Calculated properties

CoGeF6 in R-3 by r2SCAN -> volume 11.8 Å^3/atom
SbCl3F2 in P6_3/mmc by r²SCAN+D4 -> crystal lattice energy 42.3 kJ mol⁻¹
K(ClO3)(O2) in Cm by r2SCAN -> crystal density 2.13 g/cc, energy relative to competing phases 351 meV/atom, cohesive energy (E_coh) 2.64 eV per atom
CaNi2Si2 in P4/nmm by r2SCAN -> net spin moment 0.00 Bohr magnetons per atom
BiCl3 in P63 by HSE06 -> calculated energy band gap 4.19 eV
Nb3N2 in R-3c by r2SCAN -> net spin moment 0.00 Bohr magnetons per atom
CoV3O6 in P1 by r²SCAN+U -> crystal density 5.06 g/cc, energy relative to competing phases 33 meV/atom
CsMo3O8 in P-3m1 by HSE06 -> calculated minimum direct band gap 2.03 eV
NaMnCl3 in R-3 by PBE -> formation energy -1.40 eV per atom [experimental value: formation enthalpy = -214.5 kcal/mol (298 K, solution calorimetry)]
CaAl2As2 in R-3m by r²SCAN+rVV10 -> formation energy -0.82 eV per atom
Nd3Pt3Bi4 in R3m by r2SCAN -> volume 28.0 Å^3/atom
Hf6Al2O in I4/mmm by r2SCAN -> shear elastic modulus 44 GPa, Young's modulus 118 GPa
Hg2TaBr6 in P-1 by HSE06 -> calculated minimum direct band gap 1.76 eV
Na2Rh6Tl2Pb3 in P3m1 by r2SCAN -> calculated energy band gap 0.00 eV
rhombohedral perovskite HgTiO3 in R3c by r2SCAN -> volume 11.5 Å^3/atom
NaIrIn2 in Cmcm by r2SCAN -> crystal density 8.52 g/cc, cohesive energy (E_coh) 3.46 eV per atom, density of states at the Fermi level 0.37 per eV per atom
Lu3CuO5 in R3m by r2SCAN -> calculated energy band gap 2.79 eV
TiBr3 in R-3c by r²SCAN+rVV10 -> volume 26.2 Å^3/atom [experimental value: TiBr3 (R-3): volume = 28.21 Å³/atom (diffraction)]
YCu2BS4 in I-42m by r2SCAN -> net spin moment 0.00 Bohr magnetons per atom
ScCrF5 in P2_1/m by r²SCAN+U+rVV10 (remark: the magnetic order is undecided) -> net spin moment 0.00 Bohr magnetons per atom
CsAuCl2 in P6_3/mmc by HSEsol -> formation energy -1.21 eV per atom
Nb2RuB2H in P4/mbm by r2SCAN -> crystal density 8.38 g/cc, energy relative to competing phases 55 meV/atom, cohesive energy (E_coh) 6.19 eV per atom, density of states at the Fermi level 0.56 per eV per atom
Ba3PbHf2O9 in P-3m1 by r²SCANh -> calculated minimum direct band gap 4.67 eV, calculated Eg (with SOC) 4.46 eV, crystal density 8.37 g/cc, energy relative to competing phases 0 meV/atom
BaZn2(BO3)2 in P212121 by r2SCAN -> net spin moment 0.00 Bohr magnetons per atom